Benchmark for BaSn(OH)6 (P21/c)

Volume
- calculated, r2SCAN: 10.35 Å³/atom
- lab: 10.34 Å³/atom (293 K, diffraction)